DFT results

KHBr2 (I4/mcm)
functional: MACE-MPA-0 (machine-learned potential)
ΔE_f: -1.17 eV atom⁻¹

Li2TaO3 (C2/m), Immm order
functional: LDA
density of states within about 0.4 eV of the Fermi energy: 0.187 states/eV per atom

Pt8Pb (I4/mmm)
functional: SevenNet-l3i5 (machine-learned potential)
frequency of the lowest Γ-point optical mode (negative values denote imaginary frequencies): 38.28 cm⁻¹

ordered Ga0.5Al0.5Sb (Pmm2)
functional: r²SCAN
computed energy band gap: 0.93 eV

MgLi2SnSe4 (I-4)
functional: MN15
computed energy band gap: 3.99 eV
lab value: MgLi2SnSe4 (orthorhombic diamond-like, Pmn21): band gap = 2.62 eV (powder, 300 K, UV-vis-NIR diffuse reflectance)

Rb4AuI2Cl (P-1)
functional: r²SCAN
configurational energy (P2/m ordering taken as zero): 8.415 meV atom⁻¹

CsTlSe (P4/nmm)
functional: PBEsol
ΔE_f: -0.71 eV atom⁻¹

ordered Ba2CaSn0.5Ge0.5Te4 (C2/m), +1.5% shear strain between [001] and [010]
functional: GLLB-SC
computed minimum direct band gap: 2.691 eV

Si2GeC3 (Cm)
functional: PET-MAD-S 1.6 (machine-learned potential)
volume: 10.9 Å³/atom

MgZn3Po4 (P-43m)
functional: r²SCAN
ΔE_f: -0.41 eV atom⁻¹

SnC2N4 (Pn-3m)
functional: BLYP
computed minimum direct band gap: 3.255 eV

Pd3Ni13 (P-6m2)
functional: PBEsol
volume: 11.3 Å³/atom